Calculated properties

r2SCAN+D3(BJ) gives P substituting for Si in Si4GeC3 (P-43m) (25% P) an electronic density of states near the Fermi level (within about 0.4 eV) of 0.128 states/eV per atom. DFT-PBE predicts that the point defect Sc_{Nb} in Nb (#229) (on 1 of 32 sublattice sites) has a substitutional energy of 0.58 eV. DFT (r2SCAN) gives Al7InGa2As4Sb6 (#6) a ρ of 4.498 g/cm3, a mean NN distance of 2.568 Å, an a-axis lattice constant of 7.360 Å, a lattice parameter b of 4.263 Å, a c of 17.50 Å and an angle between the a and c axes of the conventional cell of 97.98 °. DFT-PBE predicts that GeSb2Se4 (#166) has an E_form of -0.02 eV per atom. DFT-PBEsol predicts that the point defect v_{Li}^0 in Li4PH (#15) (24-site supercell) has a maximum host-atom displacement of 1.046 Å. DFT-PBE predicts that the (111) NaTl-type LiCd surface (15.5 Å thick film) has a work function of 3.10 eV. DFT-PBEsol gives a two-dimensional (2D) nanosheet of Sn3SeS5 (remark: doubtful) an IP of 6.50 eV. PW91 predicts that Fe2HfO4 (#227) has a magnetic moment of 1.14 μB per atom. optB86b-vdW gives ThGeTe (I4/mmm) (remark: doubtful) an electronic density of states near the Fermi level (within about 0.4 eV) of 0.254 states/eV per atom. DFT (r2SCAN) predicts that CSi11 (#25) has an a-axis lattice constant of 3.709 Å, a lattice parameter b of 11.24 Å, a c of 5.245 Å, a ρ of 2.438 g/cm3, a mean NN distance of 2.203 Å and a mean bond length at the C site for 4-fold coordination of 2.030 Å. SevenNet-0+D3(BJ) (machine-learned potential) gives In substituting for Mo in WMoS4 (P-6m2) (1 in 4) a substitutional energy of 4.15 eV. PET-OMat-S (machine-learned potential) predicts that a neutral Si vacancy (site 3 of 3) in Pb3GeSi3C5 (P3m1) (36-atom cell, from the pure elements) has an E_f of 0.77 eV. DFT-PBE gives Al5InP3As3 (#1) a harmonic average of the effective mass of holes over crystal directions of 0.261 mₑ and an energy of mixing ΔE_mix (reference states: Al2PAs and In2PAs, both in space group Cm) of 7.448 meV atom⁻¹. r2SCANh gives the point defect Pt_{Li} in Li2PNO6 (#155) (Pt doping level: 7.14%) a computed energy gap between occupied and unoccupied states of 0.000 eV, a net spin magnetization integrated over the cell of 1 μ_B and a largest atomic spin magnetic moment of 0.865 μ_B. PBEsol+D3 predicts that the (001) CdO surface (#136) (7.2 Å thick film) has a computed minimum vertical band gap of 0.572 eV. Experiment gives bulk CdO (Fm-3m) a smallest direct gap of 2.28 eV (100 K, thermoreflectance). PBEsol+D3 predicts that a two-dimensional (2D) nanosheet of InGaSe2 (#156) (2 layers thick) has an IP of 5.71 eV.